Computed values

At the HSE06 level, NaCl-type thallium iodide shows a calculated Eg^dir of 2.435 eV. In the lab, TlI (Cmcm) shows a band gap of 2.79 eV.

According to PBE0@PBE, chalcopyrite lithium gallium telluride (space group I-42d, No. 122) has a calculated Eg^dir of 3.215 eV. Experiment gives it a band gap of 2.41 eV (chalcopyrite, single crystal, 298 K).

At the HSE06@PBE level, cadmium metasilicate (CdSiO3) (space group C2/m, No. 12) (at 6 gigapascals) shows a calculated Eg^dir of 3.271 eV. Experimentally, CdSiO3 (P21/c) at ambient pressure has a band gap of 5.1 eV (powder, 10 K, synchrotron UV-VUV luminescence excitation edge).

According to mBJ, Ag6AsPS6 (space group R3) (+2.4% uniaxial strain along [0001], other dimensions held) has a calculated Eg^dir of 2.293 eV.